{"compound": "stetindite (cerium(IV) silicate)", "method": "r2SCAN meta-GGA", "volume per atom [Å³ per atom]": 12.7, "experimental value": "volume 12.49 Å³/atom (diffraction)"}
{"compound": "rhombohedral Rb2Ba(CO3)2", "space_group": "R-3m, #166", "method": "r2SCAN meta-GGA", "volume per atom [Å³ per atom]": 17.2}
{"compound": "InSiTe3", "space_group": "R-3", "method": "rev-vdW-DF2", "volume per atom [Å³ per atom]": 31.2}
{"compound": "rhombohedral Sb10Se3", "space_group": "R-3m, #166", "method": "r2SCAN+rVV10", "volume per atom [Å³ per atom]": 29.4}
{"compound": "tetragonal SrCu2O2", "space_group": "I41/amd, #141", "method": "r2SCAN meta-GGA", "volume per atom [Å³ per atom]": 14.6}
{"compound": "CoOs3", "space_group": "P-6m2", "method": "r2SCAN meta-GGA", "volume per atom [Å³ per atom]": 13.4}
{"compound": "rhombohedral Mn7F16", "space_group": "R-3, #148", "method": "r2SCAN+U", "volume per atom [Å³ per atom]": 13.6}
{"compound": "Pb2ScSbO6", "space_group": "Imm2", "method": "r2SCAN meta-GGA", "volume per atom [Å³ per atom]": 13.6}
{"compound": "Zr5Ga2C3", "space_group": "R-3m", "method": "r2SCAN meta-GGA", "volume per atom [Å³ per atom]": 16.2}
{"compound": "hexagonal Ti5GaSb3", "space_group": "P63/mcm, #193", "method": "r2SCAN meta-GGA", "volume per atom [Å³ per atom]": 17.8}
{"compound": "monoclinic La2Ir2Cd", "space_group": "C2/c, #15", "method": "r2SCAN meta-GGA", "volume per atom [Å³ per atom]": 23.7}
{"compound": "trigonal barium orthothiophosphate", "space_group": "P-3m1, #164", "method": "r2SCAN meta-GGA", "volume per atom [Å³ per atom]": 25.9}
{"compound": "Li3OCl", "space_group": "P63/mmc", "method": "r2SCAN meta-GGA", "volume per atom [Å³ per atom]": 14.5}
{"compound": "1T-vanadium diselenide", "space_group": "P-3m1, #164", "method": "r2SCAN+rVV10", "volume per atom [Å³ per atom]": 20.5}
{"compound": "Fe11Co5", "space_group": "P4/mmm", "method": "r2SCAN meta-GGA", "volume per atom [Å³ per atom]": 11.4}
{"compound": "rhombohedral NH4Fe(SO4)2", "space_group": "R3, #146", "method": "r2SCAN+U+rVV10", "volume per atom [Å³ per atom]": 9.8}
{"compound": "orthorhombic BiSb3Se6", "space_group": "Pmc21, #26", "method": "r2SCAN+rVV10", "volume per atom [Å³ per atom]": 28.1}
{"compound": "orthorhombic AgMg2AlSe4", "space_group": "Pmn21, #31", "method": "r2SCAN+rVV10", "volume per atom [Å³ per atom]": 25.2}
{"compound": "Mg2Cd2Te3Se", "space_group": "C2", "method": "r2SCAN+rVV10", "volume per atom [Å³ per atom]": 32.1}
{"compound": "Pb2HfZrO6", "space_group": "Cm", "method": "r2SCAN meta-GGA", "volume per atom [Å³ per atom]": 14.5}
{"compound": "tetragonal Sr3Cr2O6", "space_group": "I4/mmm, #139", "method": "r2SCAN+U", "volume per atom [Å³ per atom]": 13.7}
{"compound": "NaCuO2", "space_group": "Cmcm", "method": "r2SCAN+U", "volume per atom [Å³ per atom]": 12.9, "experimental value": "NaCuO2 (C2/m): volume 11.45 Å³/atom (diffraction)"}
{"compound": "monoclinic Ba2ZnSi2O7", "space_group": "C2/c, #15", "method": "r2SCAN meta-GGA", "volume per atom [Å³ per atom]": 14.9, "experimental value": "volume 14.81 Å³/atom (293 K, diffraction)"}
{"compound": "SmPtGe2", "space_group": "Immm", "method": "r2SCAN meta-GGA", "volume per atom [Å³ per atom]": 19.8}